Calculated properties

beryllium silicate (Be2SiO4) (R-3, rhombohedral) by HSE06 => calculated smallest valence-to-conduction band separation at the same k-point 7.95 eV; vs experimental value: band gap 8.5 eV (single crystal, 300 K, estimate from VUV reflection and luminescence excitation spectra)
Ca2Pd2Ga (C2/c), interstitial H by r2SCAN => binding energy for single-H insertion 0.17 eV, effective volume of one added hydrogen atom 6.5 Å^3, Δμ_tot of the cell upon incorporation of a single H atom 0.00 Bohr magnetons
Ni6Pd5Ge6 (Amm2, orthorhombic) by r2SCAN => V/N 13.8 Å3/atom
Ni3Th9O16 (P-3m1, trigonal) by r2SCAN => modulus of rigidity 75 GPa, Young's modulus 198 GPa
Ti13Se12S14 (P-3m1) by LDA => formation energy from the elements -1.26 eV per atom
LiPrCo26Ni14Al4B12 (R3m) by r2SCAN (remark: 4f moments left out) => magnetic moment 0.68 Bohr magnetons per atom
TiSiS (P4/nmm, tetragonal) by PBEsol => modulus of rigidity 104 GPa, Young's modulus 252 GPa
Tc3As (C2/m, monoclinic) by PBEsol => bulk modulus K 284 GPa
CuIn2AsSe2 (I-4m2, tetragonal) by r2SCAN+rVV10 => modulus of rigidity 24 GPa, Young's modulus 65 GPa
TlRh3O6 (P-1, triclinic) by r2SCAN (remark: the magnetic order is undecided) => largest atomic magnetic moment 0.36 Bohr magnetons, saturation magnetization 0.00 T, absolute spin polarisation at the Fermi level 0.00 %, FM stabilisation energy against the most favourable competing order -2 meV per magnetic atom
NaAl3Ge (P4/nmm) by r2SCAN+rVV10 => theoretical density 3.13 g/cm^3, energy relative to competing phases 48 meV per atom, cohesive energy (E_coh) 3.39 eV per atom, N(E_F) 0.27 per eV per atom
PbSnS2 (P21/c, monoclinic) by HSE06+D3 => V/N 23.9 Å3/atom
Sr3ScIrO6 (R-3c, rhombohedral) by r2SCAN => magnetic moment 0.00 Bohr magnetons per atom
GeSiO4 (C2221, orthorhombic) by r2SCANh => formation energy from the elements -2.40 eV per atom
ScTi2Mo2Tc2 (R-3m) by r2SCAN => formation energy from the elements -0.28 eV per atom
Co2Ni3P3 (I4/mmm) by r2SCAN => V/N 12.4 Å3/atom
PbPa2O6 (I4/mmm, tetragonal) by r2SCAN => modulus of rigidity 64 GPa, Young's modulus 171 GPa
Sc3Mg2Pt3 (P63/mcm) by r2SCAN => V/N 18.9 Å3/atom
NaAcTeSe (R3m, rhombohedral) by r2SCAN+rVV10 => calculated E_g 2.27 eV
LaCoGe (P4/nmm, tetragonal) by PBEsol => calculated E_g 0.00 eV
(-111)-oriented CoNi7Si8 surface (P-1, triclinic) by the study of adsorption in HSE06 (starting from r2SCAN's structures) => ΔE_Cl* (HSE06) -1.38 eV
monoclinic sodium cobalt silicate by r2SCAN+U => theoretical density 3.25 g/cm^3, energy relative to competing phases -13 meV per atom
Ba7Hf4Nb2O19 (I4/mmm, tetragonal) by r2SCAN => magnetic moment 0.00 Bohr magnetons per atom
Mg3NiV4P16O48 (P2, monoclinic) by r2SCAN+U => theoretical density 3.06 g/cm^3, energy relative to competing phases 11 meV per atom